Calculated properties

compound	symmetry	case	method	remark	result	observed
Na3HgF6	R3	-	DFT-HSE06	doubtful: the average over energy may be far from the value at the Fermi level itself, and can even change the other way	N(E) within ~0.2 eV of EF 0.944 states/eV per atom	-
ScTa3Nb4	P4/mmm	-	DFT-r2SCAN	-	heat of formation 0.1 eV atom⁻¹	-
CaIrSn	P4/nmm	at 4.5 GPa	DFT-r2SCAN	-	dilatation ΔV/V -5.316 %	-
Ti2Se	P63/mmc	-	mBEEF	-	N(E) within ~0.2 eV of EF 0.697 states/eV per atom	-
LaTeF	P4/nmm	-	DFT-r2SCAN	-	calculated density 6.684 g/cc; mean nearest-neighbour (NN) spacing 2.843 angstrom; cell length a 4.324 angstrom; lattice parameter c 7.586 angstrom; mean Te-site bond distance (CN = 13) 3.497 angstrom	-
KGaGeSe3S	P1	-	DFT-HSE06	-	Voigt–Reuss–Hill shear modulus 11.78 GPa; Young's modulus (Voigt–Reuss–Hill average) 29.75 GPa; Γ-point frequency of the computational cell's topmost phonon branch 381.0 cm-1; enthalpy of mixing ΔH_mix from the I-4 end members KGaGeS4 and KGaGeSe4 2.274 meV atom⁻¹; Hill-averaged Poisson ratio 0.263; polycrystalline longitudinal sound velocity 3.173 km s⁻¹	-
ScZn2	P6/mmm	-	DFT-r2SCAN	-	cell length a 4.307 angstrom; lattice parameter c 3.193 angstrom; calculated density 5.688 g/cc; mean nearest-neighbour (NN) spacing 2.643 angstrom	-
ordered Cd0.5Zn0.5Se0.25Te0.75	R3m	-	PET-OMAD-S (machine-learned potential)	without LO-TO splitting	ω_max(Γ) 194 cm-1	-
TiCoCu	Cmcm	-	DFT-r2SCAN	-	compression modulus 181 GPa	-
Mg2Pb5S4Se3	R3m	-	PET-OMat-S (machine-learned potential)	-	heat of formation -0.7 eV atom⁻¹	-
Zr3FeZn2	P4/mmm	-	HSEsol	doubtful: the run may have ended in a false, metastable or unconverged electronic or spin state; without LO-TO splitting	ω_max(Γ) 208 cm-1	-
YLu3S8	P1	-	PET-OMat-S (machine-learned potential)	-	compression modulus 72 GPa	-
InSbS3	C2/m	-0.5% biaxial strain in the (100) plane	DD-RSH-CAM	-	computed energy band gap 1.8 eV	-
AlB4N5	I-4	+4.5% biaxial strain in the (001) plane	DFT-PBEsol	-	computed energy band gap 3.1 eV	-
AgCuHgSiSe4	I-4	-	PET-OMAD-S (machine-learned potential)	-	heat of formation -0.3 eV atom⁻¹	-
MgLaMn2Al	I-4m2	-	HSEsol	doubtful: it relaxed to a cell whose proportions differ from the given one's by over 8%	magnetic moment per atom 1.8 Bohr magnetons per atom	-
Pd3HgO6	Cmmm	-	PET-OMat-S (machine-learned potential)	-	lowest optical phonon frequency at Γ (imaginary shown as negative) 80.11 cm-1	-
Sn3O4	P21/c	+1.2% biaxial strain in the (100) plane	rVV10	without LO-TO splitting	ω_max(Γ) 637 cm-1	Sn3O4 (monoclinic, P21/c): highest zone-centre phonon = 700 cm⁻¹ (film, 295 K, Raman)
ZnWO4	P2/c	-2.4% [001] uniaxial strain	r2SCAN+D3(BJ)	-	orientationally averaged electronic relative permittivity εr,∞ 4.861; long-wavelength index of refraction (isotropic average) 2.205	unstrained ZnWO4 (P2/c): refractive index = 2.19 (single crystal, at 633 nm)
CaPdZnGa2	I-4m2	-	DFT (LDA)	-	N(E) within ~0.2 eV of EF 0.448 states/eV per atom	-
Sn2ZnO3	C2/m	-	DFT-PBEsol	-	average volume per atom 16 Å^3/atom	-
rhombohedral Sb2Te3	R-3m	-0.8% [1-100] uniaxial strain	r2SCAN+D3(BJ)	-	average volume per atom 33 Å^3/atom	unstrained Sb2Te3 (R-3m): volume = 31.24 Å³/atom (diffraction)
ordered In0.5Ga0.5S0.5Se0.5	Cm	under biaxial strain of -2.25% in the (001) plane	rev-vdW-DF2	-	ΔE vs. the undeformed cell 5.013 meV atom⁻¹; mean in-plane stress (negative in compression) -1.532 GPa	-
Mg2SnS3O	Cm	+1.8% shear strain between [001] and [010]	DFT-HSE06	-	mean nearest-neighbour (NN) spacing 2.233 angstrom; shortest Sn nearest-neighbour distance 2.172 angstrom; longest center-to-vertex distance in the Sn coordination polyhedron 2.194 angstrom	-